First-principles data

According to PBE0, trigonal CdO$_2$Zn (No. 156) has a calculated band gap of 1.99 eV.
According to r2SCAN meta-GGA, rhombohedral GaO$_3$Sc (No. 160) has a hole mass (harmonic mean over directions) of 0.730 m_e.
At the PET-MAD-S 1.6 (machine-learned potential) level, ordered Rb₀.₅Li₀.₅F (C2/c) (uniaxial [100] strain of +2%, laterally clamped) shows an energy relative to the unstrained cell of 1.315 meV/atom and a uniaxial stress, positive in tension of 1.319 GPa.
According to GGA-PBE, CO2 (P3221) has a volume of 7.3 Å³ per atom. In experiments on CO2 (Pa-3), the volume is 14.82 Å³/atom (150 K, diffraction).
According to optB88-vdW, tetragonal NaPb (No. 123) (remark: doubtful: it relaxed to a cell whose proportions differ from the given one's by over 8%) has a formation energy of -0.18 eV per atom. In experiments on NaPb (I41/acd), the formation enthalpy is -45.9 kJ/mol (298 K).
According to MACE-MPA-0 (machine-learned potential), monoclinic Nb$_2$O$_{10}$Zr$_3$ (No. 12) (uniaxial strain ε = -2.4% along [100]) has an energy relative to the unstrained cell of 2.747 meV/atom and a uniaxial stress, positive in tension of -3.271 GPa.
At the GGA-PBEsol level, tetragonal CoGe$_2$Pd$_3$Si$_2$ (No. 99) shows a formation energy of -0.43 eV per atom.
At the GGA-PBEsol level, tetragonal Al$_3$GaN$_4$ (No. 115) (at a pressure of 15 GPa) shows a lattice constant a of 3.053 Å, a lattice constant c of 8.596 Å, a density of 4.284 g/cm³, a mean distance to the nearest neighbour of 1.860 Å, a shortest distance from N to its first shell of neighbours of 1.851 Å and a longest distance from N to its first shell of neighbours of 1.901 Å.
At the MACE-MPA-0 (machine-learned potential) level, cubic HfO$_6$PbSr$_2$ (No. 225) shows a volume of 14.9 Å³ per atom.
According to r2SCAN meta-GGA, monoclinic Ge$_3$Pt$_8$Si$_5$ (No. 6) (under uniaxial strain of +2% in the [100] direction, other dimensions fixed) has a mean distance to the nearest neighbour of 2.437 Å, a shortest distance from Ge to its first shell of neighbours of 2.505 Å and a longest distance from Ge to its first shell of neighbours of 2.983 Å.
At the GGA-PBEsol level, hexagonal titanium(IV) carbide (No. 186) shows a volume of 10.9 Å³ per atom. In experiments on TiC (Fm-3m), the volume is 10.13 Å³/atom (diffraction).
According to GGA-PBEsol, rhombohedral AsNa$_2$O$_6$Ta (No. 148) has a hole mass (harmonic mean over directions) of 2.173 m_e.
According to revPBE+SOC, Pb3SeTe2 (P-3m1) has a calculated band gap of 0.15 eV.
According to WC, tetragonal zirconium(IV) silicate (No. 141) (uniaxial strain ε = -0.75% along [001]) (remark: doubtful: the differences between the cells may be largely numerical noise or rounding) has a hole mass (harmonic mean over directions) of 2.181 m_e.
At the GGA-PBEsol level, rhombohedral Mg$_4$SbZn (No. 166) shows a density of 3.314 g/cm³, a mean distance to the nearest neighbour of 2.739 Å, a lattice constant a of 4.567 Å, a lattice constant c of 23.67 Å and a mean distance from the Zn site to its 8 nearest neighbours of 2.735 Å.
At the r2SCAN meta-GGA level, rhombohedral AsLi$_2$O$_6$Ta (No. 146) (remark: doubtful: it includes the strain energy of another functional's geometry) shows a formation energy of -2.29 eV per atom.
According to MACE-MPA-0 (machine-learned potential), rhombohedral Al$_5$As$_2$P$_3$ (No. 160) (uniaxial strain ε = +2% along [0001]) has a lowest optical phonon at the zone centre (negative if imaginary) of 63.44 cm⁻¹.
At the HSE06 hybrid DFT level, a sheet of AgGaBr4 shows an electron affinity of 4.47 eV.
At the WC level, cubic elemental iron (No. 229) shows a density of states within about 0.2 eV of the Fermi level of 0.922 states/eV per atom, a mean Fermi velocity of 4.418 10⁵ m/s, a spin polarisation near the Fermi level of 38.61 % and a largest spin moment on one atom of 2.039 μB. In the lab, Fe (Im-3m) shows an ordered moment of 2.22 μB (bcc, for Fe, polarised neutron diffraction).
At the GGA-PBEsol level, orthorhombic cobalt monoaluminide (No. 25) shows a density of states within about 0.2 eV of the Fermi level of 0.809 states/eV per atom, a spin polarisation near the Fermi level of -44.42 % and a largest spin moment on one atom of 1.234 μB.
According to GGA-PBEsol, monoclinic Br$_3$CsI$_3$RbTi (No. 5) has a calculated band gap of 0.68 eV.
According to GGA-PBE, alpha-quartz SiO2 (P3121) has a volume of 13.4 Å³ per atom. Experimentally, SiO2 (P3121) has a volume of 12.56 Å³/atom (diffraction).
According to r2SCAN meta-GGA, ScBa2BiO6 (Fm-3m) (P4/mmm order with 100% unlike pairs) has a formation energy of -2.71 eV per atom.
According to r2SCAN meta-GGA, monoclinic Al$_3$In$_5$N$_8$ (No. 12) ((010)-plane biaxial strain: +0.5%) has a volume of 11.1 Å³ per atom.
According to PET-OMat-S (machine-learned potential), tetragonal BiILaNa (No. 123) has a lowest optical phonon at the zone centre (negative if imaginary) of 32.49 cm⁻¹.
According to MACE-MPA-0 (machine-learned potential), CdMn5Te6 (C2/m) (remark: doubtful: it relaxed to a cell whose proportions differ from the given one's by over 8%) has a shear modulus (Hill average) of 15.08 GPa and a Young's modulus (Hill average) of 40.46 GPa.
According to DFT-LDA, Mo4SeS (P3m1) (remark: doubtful: it includes the strain energy of another functional's geometry) has a formation energy of 0.04 eV per atom.
According to GGA-PBE, chalcopyrite copper indium selenide (No. 122) (at a pressure of 2 GPa) (remark: without LO-TO splitting) has a highest zone-center phonon of 209 cm⁻¹. Experiment gives CuInSe2 (I-42d) at ambient pressure a highest zone-centre phonon of 212 cm⁻¹ (unpolarised far-infrared reflectivity).
At the GGA-PBEsol level, monoclinic B$_2$NP (No. 8) ((001)-plane biaxial strain: +1.5%) shows a longest distance from B to its first shell of neighbours of 1.940 Å and a strain normal to the (001) plane of -0.567 %.
According to PBE+D3(BJ), monoclinic HfPtSe$_4$ (No. 10) (at a pressure of 4 GPa) has a lattice constant a of 5.632 Å, a lattice constant b of 3.697 Å, a lattice constant c of 5.947 Å, a density of 9.257 g/cm³ and a mean distance to the nearest neighbour of 2.560 Å.
According to CHGNet 0.3.0 (machine-learned potential), monoclinic O$_8$Ta$_3$V (No. 10) ((001)-plane biaxial strain: +2%) has an energy relative to the unstrained cell of 3.213 meV/atom and a mean in-plane stress, positive in tension of 2.068 GPa.
At the GGA-PBE level, orthorhombic GeO$_4$Si (No. 65) ((100)-plane biaxial strain: +0.5%) shows an energy relative to the unstrained cell of 0.729 meV/atom and a mean in-plane stress, positive in tension of 3.102 GPa.